First-principles data

Formula, Space group, System, observed, Method, Remark, Result
YTaO4, #115, -, "YTaO4 (C2/c): optical gap = 5.0 eV (single crystal, absorption edge from Tauc plots of polarized transmittance)", GW (G₀W₀@PBE), -, calculated min. direct gap 4.141 eV
Mg2Zn3S4Se, R3m, +4.5% uniaxial strain along [11-20], -, PET-OMat-S (machine-learned potential), -, volume per atom 22 Å³/atom
L10 PdFe, #123, -, "PdFe (alloy, Fm-3m): saturation moment per atom = 1.685 μB (magnetic induction)", PBEsol, -, magnetic moment per atom 1.6 μB per atom
Sn5Ge11, Pmm2, -0.75% biaxial strain in the (010) plane, -, PBEsol, -, density of states N(E) averaged over approximately E_F ± 0.4 eV 0.069 states/eV per atom; strain energy E_s 1.102 meV per atom; mean in-plane stress (negative in compression) -0.892 GPa
SnO2, #139, -, "SnO2 (tetragonal, P42/mnm): band gap = 3.54 eV (300 K)", HSE06@PBE, -, calculated VBM–CBM gap 3.6 eV
MgCr2Te4, #227, under 5 GPa, -, AM05, -, volume per atom 26 Å³/atom
NbTi3O8, C2/m, +2.4% biaxial strain in the (100) plane, -, r2SCAN, -, volume per atom 11 Å³/atom
VPdGe, #129, -, -, PET-OMAD-S (machine-learned potential), -, min. optical phonon freq. at Γ (imag. as negative) 81.47 cm-1
Hf2ZrMoN4, #156, -, -, PBEsol, -, volume per atom 11 Å³/atom
ZnSnN2, #29, -, -, HSE06, doubtful: it includes the strain energy of another functional's geometry, relative energy E_rel (reference: Pna21 ordering) 85.84 meV per atom
half-Heusler ScPdSb, F-43m, -, -, rSCAN, -, calculated min. direct gap 1.248 eV
Ga2AsBr, #160, +1% (0001) biaxial strain, -, rev-vdW-DF2, -, out-of-plane strain normal to (0001) -0.727 %
HfCl4, #13, -, -, HSE06@PBE, -, calculated min. direct gap 5.497 eV
CaAgAs, #194, "under uniaxial strain of +3% in the [11-20] direction, other dimensions fixed", -, SevenNet-l3i5 (machine-learned potential), -, strain energy E_s 6.739 meV per atom; uniaxial normal stress (compression negative) 2.990 GPa
TiNbO4, #88, -, -, PBEsol, -, volume per atom 10 Å³/atom
orthorhombic GdScO3, -, -0.5% (001) biaxial strain, -, rigid-ion Morse (force field), -, strain energy E_s 0.585 meV per atom; mean in-plane stress (negative in compression) -1.491 GPa
SnSi5C4Ge2, #156, -, -, PET-OMat-S (machine-learned potential), -, volume per atom 15 Å³/atom
WMoGeSi3, Amm2, -2.25% uniaxial strain along [001], -, r2SCAN, -, volume per atom 14 Å³/atom
TiWCoAl3, Amm2, -, -, PBEsol, -, volume per atom 14 Å³/atom
HfVMn, Imma, -1% uniaxial strain along [001], -, PET-OMat-S (machine-learned potential), -, volume per atom 15 Å³/atom
cubic SrF2, #225, -1.2% (110) biaxial strain, -, GW (G₀W₀@PBE), -, calculated min. direct gap 10.39 eV
Pt3NiGe2Si2, #6, -, -, LDA (VWN), -, calculated VBM–CBM gap 0.0 eV
CaZrIr6Si4, #191, -, -, r2SCAN, -, density of states N(E) averaged over approximately E_F ± 0.4 eV 0.318 states/eV per atom
TiSiC2, #156, -, -, PBE, -, directional harmonic mean hole mass ⟨1/m_h*⟩⁻¹ 0.764 m0
MoSn3S8, #166, +1% (0001) biaxial strain, -, PBE, -, out-of-plane strain normal to (0001) -0.398 %
IrNi2Cu2, #139, -, -, vdW-DF-C09, -, density of states N(E) averaged over approximately E_F ± 0.2 eV 1.419 states/eV per atom; electron spin polarization in an energy window around E_F -48.08 %; largest on-site spin moment 0.507 μ_B
Cu4SiP10, #160, -, -, MACE-MPA-0 (machine-learned potential), -, enthalpy of formation -0.1 eV/atom
PdPtAu2, P-6m2, -, -, PBE, -, enthalpy of formation 0.0 eV/atom
CaHfCd2Sn4, P4/mmm, -, -, PET-OMAD-S (machine-learned potential), -, G_VRH 23.10 GPa; VRH Young's modulus 61.58 GPa; elastic stiffness constant C11 77.95 GPa; elastic stiffness constant C12 56.94 GPa; elastic stiffness constant C13 45.15 GPa; elastic stiffness constant C33 102.6 GPa
Ag3Cu3Sn2, #25, -0.75% (100) biaxial strain, -, PBEsol, doubtful, strain energy E_s 0.554 meV per atom
Ga2AlP2Sb, #156, -, -, r2SCAN+rVV10, -, elastic stiffness constant C33 159.2 GPa; elastic stiffness constant C44 38.27 GPa; Hill-averaged Poisson ratio 0.250; empirical Vickers hardness estimate 6.841 GPa; v_L (polycrystal) 5.655 km/s; transverse sound velocity v_t of the polycrystalline aggregate 3.265 km/s
Ge3C, P2/m, +2.4% biaxial strain in the (001) plane, -, r2SCAN, -, lattice parameter a 6.154 angstrom; unit-cell edge length b 3.703 angstrom; cell length c 6.365 angstrom; theoretical density 5.264 g/cm3; avg. NN distance r_NN 2.038 angstrom; distance from carbon to the closest atom in its first coordination shell 1.503 angstrom